Computed values

Formula & Space group & System & Theory & Remark & Calculated energy band gap [eV] & measured \\
\hline
orthorhombic Nb2B3 & Cmcm & (0 0 1) facet, 7.8 Å thick film & GGA-PBEsol & - & 0.0 & - \\
tetragonal BiYSe & P4/nmm & (1 0 0) facet, 8.4 Å thick film & r2SCAN meta-GGA & - & 0.7 & - \\
rhombohedral La2PAs & R-3m & - & HSEsol & - & 0.0 & - \\
hexagonal Cu2CaSi & P6_3/mmc & (10-10) facet, 3.5 Å thick film & WC & - & 0.0 & - \\
trigonal strontium metatantalate & P-31m & (11-20) facet, 10.6 Å thick film & r2SCAN meta-GGA & - & 4.7 & bulk SrTa2O6 (phase not stated): band gap = 4.4 eV (powder) \\
tetragonal PtRh4Ti5 & P4/mmm & (1 1 0) facet, 8.2 Å thick film & r²SCAN+D3(BJ) & - & 0.0 & - \\
tetragonal PdCo3 & I4/mmm & (1 0 0) facet, 5.4 Å thick film & GGA-PBEsol & - & 0.0 & - \\
orthorhombic calcium hafnium sulfide & Pnma & (1 0 0) facet, 7.0 Å thick film & GW (G0W0 from r²SCAN) & - & 3.9 & - \\
tetragonal PdTi & P4/mmm & (1 1 0) facet, 21.7 Å thick film & HISS & - & 0.0 & - \\
trigonal GaCaLiF6 & P312 & (11-20) facet, 5.1 Å thick film & r²SCAN-L & - & 5.7 & - \\
rhombohedral Zn3Cd2Se5 & R3m & - & SOGGA & - & 0.6 & - \\
corundum-type vanadium(III) oxide & R-3c & (11-20) facet, 7.2 Å thick film & r2SCAN meta-GGA & doubtful & 0.0 & bulk V2O3 (monoclinic, antiferromagnetic insulator, C2/c): band gap = 0.75 eV (single crystal, optical conductivity) \\
monoclinic NbTi2Ge & P2_1/m & - & BEEF-vdW & - & 0.0 & - \\
orthorhombic SnMnSb2O8 & Cmmm & (0 1 0) facet, 6.8 Å thick film & GGA-PBEsol & not the ground state & 0.0 & - \\
rhombohedral Pt4Co & R-3m & - & PBEsol+DMFT & - & 0.0 & - \\
rhombohedral Sn4AuCo2 & R-3m & - & HSE06 hybrid DFT & - & 0.0 & - \\